Simulation summary

1. Mo4S6SeTe (space group P3m1): GFN1-xTB (tight binding) (remark: doubtful: it relaxed to a cell whose proportions differ from the given one's by over 8%) directionally averaged hole effective mass (harmonic mean) 1.100 m₀, arithmetic mean of the Voigt and Reuss shear moduli 27.68 GPa, aggregate Young's modulus Y (VRH) 71.17 GPa, elastic stiffness coefficient c11 148.8 GPa, elastic stiffness coefficient c12 29.57 GPa
2. Cs₂LiGaCl₆ (space group Fm-3m, cubic): SevenNet-0 (machine-learned potential) arithmetic mean of the Voigt and Reuss shear moduli 7.70 GPa, aggregate Young's modulus Y (VRH) 20.64 GPa, elastic stiffness coefficient c11 25.99 GPa, elastic stiffness coefficient c12 19.25 GPa, elastic stiffness coefficient c44 13.25 GPa, VRH Poisson's ratio 0.340
3. BaCoPdAs₂ (space group I-4m2, tetragonal): MACE-MPA-0 (machine-learned potential) (remark: not the ground state) bulk modulus K 54 GPa
4. Ti₃Ni₃Ge₂Si (space group P-6, hexagonal): MACE-MPA-0 (machine-learned potential) arithmetic mean of the Voigt and Reuss shear moduli 73.86 GPa, aggregate Young's modulus Y (VRH) 191.2 GPa, elastic stiffness coefficient c11 221.1 GPa, elastic stiffness coefficient c12 94.16 GPa, elastic stiffness coefficient c13 132.6 GPa, elastic stiffness coefficient c33 245.3 GPa
5. t-zirconium dioxide, uniaxial [001] strain of -3%: PET-OMat-S (machine-learned potential) strain energy E_s 8.841 meV atom⁻¹, σ (uniaxial, tension positive) -8.600 GPa
6. TiSiO4 (space group P2): PBEsol formation energy per atom -2.95 eV per atom
7. cubic cesium lead tribromide: LDA bulk modulus K 25 GPa [experiment: CsPbBr3 (orthorhombic perovskite, Pnma): bulk modulus 17.5 GPa (300 K, high-pressure synchrotron powder XRD)]
8. Cs₄TiGeCl₁₂ (space group R-3m, rhombohedral): PET-OMat-S (machine-learned potential) bulk modulus K 9 GPa
9. chalcopyrite CuGaSe2 (space group I-42d), +2.4% biaxial strain in the (001) plane, other dimensions held: r2SCAN theoretical band gap E_g 0.35 eV [experiment: unstrained CuGaSe2 (chalcopyrite, I-42d): band gap 1.7 eV (298 K)]
10. HfWO5 (space group C2), +2.4% biaxial strain in the (100) plane: MACE-MPA-0 (machine-learned potential) cell volume per atom 13.1 A^3/atom
11. Pb₂TiSnO₆ (space group Pmm2, orthorhombic), 4 GPa: HSEsol theoretical band gap E_g 3.55 eV
12. Cd₆S₅Se (space group P-3m1, trigonal): PBEsol bulk modulus K 82 GPa
13. TaMo₃N₄ (space group P2/m, monoclinic): PBE cell volume per atom 10.3 A^3/atom
14. ordered HgSnS₀.₅Te₁.₅ (space group Pmmm, orthorhombic): PBEsol formation energy per atom -0.21 eV per atom
15. MgZnSe2 (space group P-4m2), +1% biaxial strain in the (100) plane, other dimensions held: LAK m_e* 0.19 m₀
16. ordered CsSn₀.₅Ge₀.₅Br₁.₅Cl₁.₅ (space group Pmmm, orthorhombic), (001)-plane biaxial strain: +3%, cell clamped out of plane: PBEsol (remark: doubtful) strain energy E_s 10.35 meV atom⁻¹
17. H₂TeO₃ (space group P1, triclinic), 5 GPa: PBEsol (remark: doubtful) m_e* 0.72 m₀
18. HfVTi2O8 (space group Cmm2), +1% biaxial strain in the (100) plane: HSEsol total magnetic moment per atom 0.08 μB per atom
19. CaMgCd₂Cl₈ (space group P2/m, monoclinic), under +3.38% shear between [010] and [100]: optB88-vdW theoretical smallest valence-to-conduction band gap at the same k-point 3.731 eV
20. C₃Si₅ (space group Pm, monoclinic): PBEsol average DOS within approximately ±0.2 eV of the Fermi level 0.157 states/eV per atom
21. Nb4GeC3 (space group P-43m): PET-OMat-S (machine-learned potential) cell volume per atom 16.6 A^3/atom
22. Cs₂KScI₆ (space group Fm-3m, cubic): r2SCAN (remark: doubtful) directionally averaged hole effective mass (harmonic mean) 1.222 m₀
23. ordered Mg₀.₅Zn₀.₅O (space group R-3m, rhombohedral), uniaxial [0001] strain of -2%: PBEsol cell volume per atom 9.4 A^3/atom
24. LaCuNCl (space group R3m, rhombohedral): PET-MAD-S 1.6 (machine-learned potential) bulk modulus K 63 GPa
25. germanium(IV) nitride (Ge₃N₄) (space group I-43d, cubic), 15 GPa: r2SCAN m_e* 0.25 m₀
26. Heusler AuCuZn₂, uniaxial [111] strain of +2%: PBEsol+D3(BJ) average DOS within approximately ±0.2 eV of the Fermi level 0.247 states/eV per atom, Fermi velocity averaged over the Fermi surface 13.47 10⁵ m/s
27. Ca₂CrO₄ (space group I4/mmm, tetragonal), +3% (001) biaxial strain: PBEsol average DOS within approximately ±0.2 eV of the Fermi level 0.490 states/eV per atom, spin polarization near the Fermi level 98.34 %, max. atomic spin moment m_s 1.744 μ_B
28. Al6N3PAs2 (space group Cm), -3% uniaxial strain along [001]: revPBE+D3(BJ) cell volume per atom 14.6 A^3/atom
29. PtAgCuAl (space group Pmmm), -0.5% uniaxial strain along [010]: r2SCAN distance from copper to the furthest atom in its first coordination sphere 2.838 Å, average strain perpendicular to the loading direction 0.244 %
30. hexagonal sodium antimonide: GW (G₀W₀@PBE) theoretical band gap E_g 1.02 eV [experiment: band gap 1.1 eV (hexagonal, n-type photocathode)]
31. Cu₂OSe (space group R-3m, rhombohedral): SevenNet-l3i5 (machine-learned potential) (remark: without LO-TO splitting) highest-frequency Γ mode without LO–TO splitting 250 cm⁻¹
32. ordered Si₀.₅Ge₀.₅ (space group R3m, rhombohedral): PBEsol directionally averaged hole effective mass (harmonic mean) 0.126 m₀